AlB2-type niobium diboride (#191)
functional: r2SCAN
volume: 9.3 Å³/atom

Al4Se3S3 (Cm)
functional: HSE06+D3(BJ)
remark: doubtful
hole mass (harmonic mean over directions): 0.634 m_e

InZnZr (#194)
functional: r2SCAN+rVV10
density of states within about 0.2 eV of the Fermi level: 0.804 states/eV per atom

TaAu5 (C2/m), +3% biaxial strain in the (001) plane
functional: HSE06
lowest optical phonon at the zone centre (negative if imaginary): 39.79 cm⁻¹

SnPd2Ca2 (#71)
functional: PBEsol
remark: without LO-TO splitting
highest zone-center phonon frequency: 200 cm-1

Sn2Cu2Sr (#12)
functional: HSEsol+SOC
volume: 21.8 Å³/atom

RbSi (P-62m)
functional: MACE-MPA-0 (machine-learned potential)
volume: 46.2 Å³/atom
expt.: RbSi (P-43n): volume = 34.66 Å³/atom (293 K, diffraction)

TiMgN2 (#59)
functional: TASK
hole mass (harmonic mean over directions): 0.609 m_e

Ru2VTa (#123)
functional: PBEsol+SOC
calculated band gap: 0.00 eV

PbB2GeO6 (#148), keeping the CaB2GeO6 lattice
functional: HSE06+BSE
binding energy of the lowest direct exciton: 0.706 eV
energy of the lowest bright exciton: 5.193 eV
refractive index at 589 nm with excitons: 2.084

Ti2TaN3 (#186)
functional: PBEsol
density of states within about 0.4 eV of the Fermi level: 0.614 states/eV per atom
shear modulus (Hill average): 42.97 GPa
Young's modulus (Hill average): 121.2 GPa
elastic constant C11: 295.0 GPa
elastic constant C12: 180.5 GPa
elastic constant C13: 186.2 GPa

SnBaTeO6 (#188)
functional: SevenNet-l3i5 (machine-learned potential)
elastic constant C44: 24.65 GPa
Poisson's ratio (Hill average): 0.313
longitudinal speed of sound in a polycrystal: 4.856 km/s
transverse speed of sound in a polycrystal: 2.534 km/s
elastic Debye temperature: 331.3 K

Zn5MgO6 (#164)
functional: r2SCAN
lattice constant a: 3.012 Å
lattice constant c: 14.74 Å
density: 6.415 g/cm³
mean distance to the nearest neighbour: 2.125 Å
shortest distance from O to its first shell of neighbours: 2.103 Å
longest distance from O to its first shell of neighbours: 2.141 Å

AlHg2CuSe4 (#121)
functional: PBEsol
remark: without LO-TO splitting
highest zone-center phonon frequency: 330 cm-1

PtPbBaO3 (#12)
functional: MACE-MPA-0 (machine-learned potential)
elastic Debye temperature: 231.1 K

H2As2ZrO6 (#164), keeping the H2P2ZrO6 lattice
functional: LDA
calculated smallest direct gap: 4.649 eV

MgOCl (C2/m)
functional: r2SCAN+D3(BJ)
remark: doubtful
mean electron effective mass: 0.77 m_e

Co3Zn (P-6m2)
functional: PBEsol
bulk modulus: 196 GPa

Nb2Ni (I4/mcm)
functional: r2SCAN
lattice constant a: 6.205 Å
lattice constant c: 4.855 Å
density: 8.689 g/cm³
mean distance to the nearest neighbour: 2.565 Å

ZnCd2BeTe4 (#160)
functional: HSE06
calculated smallest direct gap: 1.924 eV

ordered TiPdGe0.5Si0.5 (#160), (0001) plane strained biaxially by +1.2%
functional: LDA
calculated band gap: 0.64 eV

Al3Pd2Sr (#191)
functional: SG4
formation energy: -0.66 eV/atom

AlNi2Si2 (#164)
functional: r2SCAN
lowest optical phonon at the zone centre (negative if imaginary): 101.5 cm⁻¹

Li2CuSbS4 (I-4)
functional: r2SCAN
hole mass (harmonic mean over directions): 0.806 m_e
highest zone-centre vibration of the computed cell: 379.1 cm⁻¹
energy of mixing from Cu3SbS4 and Li3SbS4 in the I-42m structure: 1.612 meV/atom

ordered AlAs0.2Sb0.8 (#160), shear strain of +1.5% between the [0001] and [11-20] directions
functional: PBEsol
lowest optical phonon at the zone centre (negative if imaginary): 36.89 cm⁻¹

Ca4Zr3O10 (I4/mmm)
functional: HISS
remark: without LO-TO splitting
highest zone-center phonon frequency: 828 cm-1

VP4 (C2/c), -2.4% biaxial strain in the (100) plane
functional: r2SCAN
remark: without LO-TO splitting
highest zone-center phonon frequency: 514 cm-1

ZnHfN2 (P3m1), at 20 GPa
functional: PBEsol on HSE06 bands + SOC
remark: doubtful
electron mobility at 300 K (mean over directions): 20.54 cm²/(V s)
electron mobility at 300 K (in the basal plane): 26.96 cm²/(V s)
electron mobility at 300 K (along c): 7.704 cm²/(V s)
hole mobility at 300 K (mean over directions): 164.2 cm²/(V s)
hole mobility at 300 K (in the basal plane): 200.4 cm²/(V s)
hole mobility at 300 K (along c): 91.98 cm²/(V s)

GaTi2P (#63)
functional: BEEF-vdW
density of states within about 0.2 eV of the Fermi level: 0.587 states/eV per atom

PdSi (P4/nmm)
functional: TM
volume: 13.9 Å³/atom
expt.: PdSi (Pnma): volume = 14.65 Å³/atom (diffraction)

ordered Hg0.2Zn0.8Te (#160)
functional: PET-OMat-S (machine-learned potential)
bulk modulus: 40 GPa

GaAl4N5 (I4/m)
functional: r2SCAN
calculated band gap: 4.09 eV